Simulation summary

We ran r2SCAN+U on Sr3Ni2O6 in C2/m and found that its density is 5.44 g/cm3, its E_hull (compound itself excluded from the hull) is 49 meV per atom and its density of states at the Fermi level is 0.15 per eV per atom. When Pb7Br3Cl11 in Pm is calculated with r2SCAN+rVV10, the total magnetic moment per atom is 0.00 μ_B/atom. We ran r2SCAN+U on lithium manganese oxide in P2/m (remark: the magnetic order is undecided) and found that its Js is 1.08 T and its energy change from FM to the most stable non-FM ordering is -0.3 meV per magnetic atom. We ran r2SCAN+D4 on Li2AlNbO5 in P4/nmm and found that its formation energy is -2.87 eV per atom. We ran G0W0 with the Bethe-Salpeter equation (from r2SCAN) on CaGe(PO4)2 in C2/c (remark: estimated for the indirect exciton, with the direct one at 7.04 eV) and found that its calculated optical energy gap from BSE on top of G0W0 is 6.81 eV. We ran PBEsol+DMFT at 600 K on Na2MnTcO4 in P2/m (double counting: following, kelvin: 600) and found that its magnetic-ion share of the DOS at whichever edge of that gap has the smaller share is 64 %. We ran PBE on Ca2Ir2Si in C2/c and found that its density is 7.96 g/cm3, its E_hull (compound itself excluded from the hull) is -80 meV per atom, its cohesive energy is 5.33 eV per atom and its density of states at the Fermi level is 0.25 per eV per atom. We ran r2SCAN+D4 on BiAsTeS2 in P21/c and found that its total magnetic moment per atom is 0.00 μ_B/atom. We ran r2SCANh on NaCaYH6 in P-6 and found that its total magnetic moment per atom is 0.00 μ_B/atom. We ran r2SCAN on ScTiPt in Pnma and found that its volume is 18.6 A^3/atom. We ran r2SCAN+rVV10 on MnPdPt2 in P4/mmm and found that its volume is 14.7 A^3/atom. When thulium(III) sulfide in R-3 is calculated with HSE06 (remark: 4f levels left out), the calculated energy gap is 3.20 eV. As measured, Tm2S3 (cubic) has a band gap of 2.43 eV. When MgAu4Sn5 in P3m1 is calculated with r2SCAN, the total magnetic moment per atom is 0.00 μ_B/atom. We ran r2SCAN+rVV10 on CsZr2Cl9 in R3m and found that its density is 2.56 g/cm3 and its cohesive energy is 4.27 eV per atom. We ran HSE06 on KNaSO4 in Cc and found that its calculated Eg (direct) is 6.95 eV. When silica in P-421m is calculated with r2SCAN, the volume is 19.4 A^3/atom. Experimentally, SiO2 (P3221) has a volume of 12.54 Å³/atom (diffraction). We ran r2SCAN+rVV10 on ZrICl2 in Amm2 and found that its formation energy is -1.76 eV per atom. We ran r2SCAN on Gd4N2S3 in C2/m and found that its compression modulus is 79 GPa. We ran r2SCAN+U on triuranium octaoxide in Cmmm and found that its shear modulus μ is 64 GPa and its E is 173 GPa. Experiment gives U3O8 (Amm2) a Young's modulus of 172.2 GPa (293 K). When cesium tetrachloromercurate in I4/mmm is calculated with HSE06, the calculated Eg (direct) is 4.07 eV, the density is 4.01 g/cm3 and the E_hull (compound itself excluded from the hull) is 17 meV per atom. We ran r2SCAN on Fe2Co2N in P4/mmm and found that its maximum local moment m_max is 2.60 Bohr magnetons, its Js is 1.95 T, its magnitude of the spin polarization at the Fermi level is 66 % and its energy change from FM to the most stable non-FM ordering is 103 meV per magnetic atom. When Sr2BeP2 in P21/c is calculated with HSE06, the calculated energy gap is 1.70 eV. We ran r2SCAN on Hf3Rh2C2 in I4/mmm and found that its density is 12.83 g/cm3, its E_hull (compound itself excluded from the hull) is 31 meV per atom, its cohesive energy is 7.43 eV per atom and its density of states at the Fermi level is 0.19 per eV per atom. When Li2HfI6 in R3 is calculated with PBEsol, harmonic, the lowest Γ-point optical phonon frequency (PBEsol, negative if imaginary) is 43 1/cm, the highest Γ-point phonon frequency without LO-TO splitting (PBEsol) is 249 1/cm, the min ωph(q) over cell-doubling q (PBEsol, < 0 if imaginary) is 24 1/cm, the PBEsol frequency of the most unstable phonon mode (negative, or 0 if no mode is unstable) is 0 1/cm, the PBEsol highest phonon frequency ω_max is 258 1/cm and the average phonon frequency (PBEsol) is 106 1/cm. When aluminum metaphosphate in C2/c is calculated with r2SCAN, the volume is 11.7 A^3/atom. Experimentally, AlP3O9 (P21/c) has a volume of 13.98 Å³/atom (296 K, diffraction). We ran r2SCAN+U on KBa2CoO5 in P-1 and found that its maximum local moment m_max is 2.93 Bohr magnetons and its Js is 0.37 T. We ran r2SCAN+U on BeAl2VO6 in Pna21 and found that its density is 4.02 g/cm3 and its E_hull (compound itself excluded from the hull) is 25 meV per atom. We ran r2SCAN0 on TlTaF6 in Fm-3m and found that its total magnetic moment per atom is 0.00 μ_B/atom. When V3Mn3BeGe2 in P-62m is calculated with r2SCAN, the total magnetic moment per atom is 0.00 μ_B/atom. We ran r2SCAN+rVV10 on Rb2LiLaBr6 in Fm-3m and found that its total magnetic moment per atom is 0.00 μ_B/atom. When groutite (manganese oxyhydroxide) is calculated with r2SCAN+U+rVV10, the volume is 8.7 A^3/atom. Experimentally, MnO(OH) (Pnma) has a volume of 8.72 Å³/atom (diffraction). We ran HSE06 on Na2CaO2 in P-3m1 and found that its calculated energy gap is 4.36 eV.